Calculated properties

WZrS2Se2 [P3m1], on the lattice of WVS2Se2 by rVV10 => density of electronic states g(E) within roughly 0.2 eV on either side of the Fermi level 0.380 states/eV per atom
SrCuGe [P63/mmc], +1.6% biaxial strain in the (11-20) plane, other dimensions held by DFT-PBEsol => lowest zone-centre optic mode frequency (negative when imaginary) 63.97 cm^-1
RbNa2NbO4 [I-42m] by DFT-PBEsol => incompressibility 40 GPa
ScInTe3 [Cmc21] by r²SCAN+D3(BJ) => lattice parameter a 4.282 Å, length of lattice vector b 21.84 Å, unit-cell edge length c 7.062 Å, calculated density 5.458 g/cm3, mean nearest-neighbour (NN) spacing 2.804 Å
MgIn2P2 [P63/mmc] by DFT (r2SCAN) => ΔE_f -0.42 eV per atom
KSnH [P21/m] by DFT (r2SCAN) => m_h* (harmonic average over directions) 0.486 m₀
ordered Zn0.5Hg0.5Te [P3m1], -1.5% biaxial strain in the (11-20) plane by DFT-PBEsol => V/N 30.7 Å³ per atom
CuAl2-type iron digermanide, at 6 GPa by rMGGAC => net spin moment 0.52 μB/atom
BAl6N6As [R3m] by DFT (r2SCAN) => ΔE_f -1.11 eV per atom
Ba2YTaO6 [C2/m] by DFT-PBEsol (remark: without LO-TO splitting) => maximum zone-center phonon frequency (no LO-TO splitting) 802 cm^-1
NbNi [P4/mmm], on the lattice of VNi by DFT-PBEsol => density of electronic states g(E) within roughly 0.2 eV on either side of the Fermi level 0.605 states/eV per atom, mean carrier speed at the Fermi energy 5.824 10⁵ m/s, largest atomic spin magnetic moment 0.000 Bohr magnetons
alpha-tin by DFT-PBEsol => density of electronic states g(E) within roughly 0.2 eV on either side of the Fermi level 0.071 states/eV per atom
Mg2Hg4Se3S3 [P1] by WC => calculated energy gap 0.44 eV
MgFeNi2C [P4/mmm], -1.5% uniaxial strain along [100] by MS-PBEl => density of electronic states g(E) within roughly 0.2 eV on either side of the Fermi level 0.630 states/eV per atom, spin polarisation near the Fermi level 42.01 %, largest atomic spin magnetic moment 1.824 Bohr magnetons
VCuAl2 [P4/mmm] by DFT (r2SCAN) => ΔE_f -0.30 eV per atom
Li2In2STe3 [C2] by DFT-PBEsol (remark: without LO-TO splitting) => maximum zone-center phonon frequency (no LO-TO splitting) 375 cm^-1
GeBiF5 [C2/c] by SevenNet-0 (machine-learned potential) => ΔE_f -2.23 eV per atom
Rb3NaH4Po4 [Imm2] by PET-MAD-S 1.6 (machine-learned potential) => ΔE_f -0.57 eV per atom
CoAgTe4 [P2/m], at 1.5 GPa by BLYP => density of electronic states g(E) within roughly 0.2 eV on either side of the Fermi level 0.484 states/eV per atom
Rh3Al [I4/mmm] by DFT (r2SCAN) => basal-plane ρλ 17.62 10⁻¹⁶ Ω m², ρλ along the c-axis 17.20 10⁻¹⁶ Ω m²
AgSiP [R3m] by DFT (LDA) => V/N 19.6 Å³ per atom
SrMg5Bi4 [P-3m1] by DFT-PBEsol => lowest zone-centre optic mode frequency (negative when imaginary) 34.97 cm^-1, orientation-averaged phonon thermal conductivity at 300 K 1.436 W m⁻¹ K⁻¹, lattice thermal conductivity perpendicular to the c axis at 300 K 1.329 W m⁻¹ K⁻¹, lattice thermal conductivity in the c direction at 300 K 1.649 W m⁻¹ K⁻¹, κ_l,avg (300 K, no isotope scattering) 1.440 W m⁻¹ K⁻¹
NaLuRuH6 [F-43m] by DFT-PBEsol => V/N 8.9 Å³ per atom
Na2SnTeO6 [R-3] by CAM-B3LYP+SOC => V/N 11.4 Å³ per atom [experiment: Na2SnTeO6 (P21/c): volume = 11.35 Å³/atom (diffraction)]
Ti6Nb4CoPd [I4/mmm], +0.5% biaxial strain in the (110) plane by DFT-PBEsol => (110) out-of-plane strain -0.721 %
YNbSe4 [C2/c] by DFT-PBEsol => lowest zone-centre optic mode frequency (negative when imaginary) 41.45 cm^-1
TiCuAl4 [Amm2] by SevenNet-l3i5 (machine-learned potential) => V/N 15.2 Å³ per atom
ordered Cs0.4Na0.6H [C2/m] by DFT-PBEsol => lowest zone-centre optic mode frequency (negative when imaginary) 49.69 cm^-1, average electronic part of the relative permittivity 3.442, static refractive index n(0) averaged over directions 1.855
NbMoCo2 [Cmmm] by MACE-MPA-0 (machine-learned potential) => incompressibility 230 GPa
thortveitite-type Sc2Ge2O7 [C2/m], +3% biaxial strain in the (100) plane by DFT (r2SCAN) => lattice parameter a 6.386 Å, length of lattice vector b 8.962 Å, unit-cell edge length c 5.068 Å, calculated density 4.087 g/cm3, mean nearest-neighbour (NN) spacing 1.817 Å, shortest Sc–X distance (X in the first shell) 2.073 Å
Ta2WAl9 [Fmmm] by DFT-PBEsol => incompressibility 143 GPa
InAlGa2P4 [Pmm2] by r²SCAN+D4 => V/N 21.4 Å³ per atom